DFT results

CoFe2O4 in #227, -1% biaxial strain parallel to (001) by DFT-PBE => theoretical band gap 0.00 eV
TiAlSc2O6 in #155 by MACE-MPA-0 (machine-learned potential) => lowest optical phonon at the zone centre (negative if imaginary) -212.9 cm⁻¹
MnCoAl2 in #123, +1.2% biaxial strain parallel to (110) by DFT-PBEsol => volume 11.9 Å³ per atom
CeB3C3 in #160 by DFT-PBEsol => energy of formation -0.09 eV per atom
CdAs2O6 in #162, -1.5% biaxial strain parallel to (0001) by DFT-PBEsol => volume 11.0 Å³ per atom [measured: unstrained CdAs2O6 (P-31m): volume = 10.91 Å³/atom (293 K, diffraction)]
Sc3Ga2AlN6 in #8, +1.6% biaxial strain parallel to (100) by DFT-PBE => hole mass (harmonic mean over directions) 0.818 m_e, energy relative to the unstrained cell 6.088 meV/atom, mean in-plane stress, positive in tension 4.685 GPa
Ti2NbN3 in #59 by DFT (LDA) => density of states within about 0.4 eV of the Fermi level 0.441 states/eV per atom
ScGe2SbSe5 in #156 by rev-vdW-DF2 => hole mass (harmonic mean over directions) 0.847 m_e
CdTe in #186 by DFT-PBEsol => theoretical smallest direct gap 0.648 eV [measured: CdTe (β, F-43m): band gap = 1.44 eV (300 K)]
TiV3O8 in P2/m, at 5 GPa by DFT-r2SCAN => net moment 0.25 μB per atom
CaCr3Ti4O12 in Im-3 by PBE+U => largest spin moment on one atom 3.730 μB
NiO in #225 by DFT-PBEsol (remark: not the ground state; doubtful) => density of states within about 0.2 eV of the Fermi level 0.874 states/eV per atom
ordered Hf1.5Zr1.5O in #5, +1% biaxial strain parallel to (001) by DFT-PBEsol => longest distance from O to its first shell of neighbours 2.270 Å, strain normal to the (001) plane -0.734 %
VS2, 2D sheet by DFT-PBE => lowest optical phonon at the zone centre (negative if imaginary) 197.7 cm⁻¹
alpha-BeI2 in #72 by DFT (LDA) (remark: doubtful) => hole mass (harmonic mean over directions) 1.852 m_e
GeSe, 2D sheet, biaxially strained in plane by +0.8% by DFT-PBEsol => mean electron mass 0.21 electron masses
Mg5CuO6 in #12 by MACE-MPA-0 (machine-learned potential) => energy of formation -2.42 eV per atom
Ga2NI in P3m1 by DFT-r2SCAN (remark: doubtful: it includes the strain energy of another functional's geometry) => energy of formation 0.07 eV per atom
ZrMoCN in #164, +1.5% biaxial strain parallel to (0001) by PET-MAD-S 1.6 (machine-learned potential) => energy relative to the unstrained cell 6.513 meV/atom, mean in-plane stress, positive in tension 6.060 GPa
Fe3RhN in #221, -0.8% biaxial strain parallel to (111) by DFT (LDA) => density of states within about 0.2 eV of the Fermi level 1.281 states/eV per atom, spin polarisation near the Fermi level -4.83 %, largest spin moment on one atom 1.781 μB, energy relative to the unstrained cell 1.812 meV/atom, mean in-plane stress, positive in tension -3.076 GPa
laurite (RuS2), -1.5% [111] uniaxial strain by HSE06@PBE => theoretical smallest direct gap 2.002 eV [measured: unstrained RuS2 (Pa-3): smallest direct gap = 1.85 eV]
Nb2RuCu in P4/mmm by revTPSS => density of states within about 0.2 eV of the Fermi level 0.803 states/eV per atom, mean Fermi velocity 3.100 10⁵ m/s
h-BN, biaxially strained by -1.5% in the (0001) plane, cell otherwise fixed by DFT (LDA) => theoretical band gap 3.58 eV [measured: unstrained BN (hexagonal, P63/mmc): band gap = 6.4 eV (approximate)]
ZrP2S6 in Fdd2 by LAK (remark: doubtful) => mean electron mass 2.00 electron masses
CdZn3Se4 in Amm2 by DFT-PBEsol => lowest optical phonon at the zone centre (negative if imaginary) 21.45 cm⁻¹
MgZnO2 in Cm, Cm order with 54% unlike pairs by rigid-ion Morse (force field) => volume 11.8 Å³ per atom
Sb2In2Se3Te3 in #6 by DFT (LDA) (remark: doubtful: it relaxed to a cell whose proportions differ from the given one's by over 8%) => density of states within about 0.4 eV of the Fermi level 0.223 states/eV per atom
BiScH6 in Fm-3m by PET-OMAD-S (machine-learned potential) (remark: without LO-TO splitting) => top optical phonon 1593 cm⁻¹
Sr2Cd4TlIn in #166 by PET-OMAD-S (machine-learned potential) => volume 25.7 Å³ per atom
Al4Sb3P in P-43m, +3% uniaxial strain along [111] by PBE+D3 => hole mass (harmonic mean over directions) 0.189 m_e, energy relative to the unstrained cell 7.254 meV/atom, uniaxial stress, positive in tension 3.030 GPa
Pb3Ti2SnO9 in #123 by DFT-PBEsol => lattice constant a 3.982 Å, lattice constant c 11.88 Å, density 8.636 g/cm³, mean distance to the nearest neighbour 2.125 Å
LiAgGeS3 in P21 by DFT-PBE => volume 21.9 Å³ per atom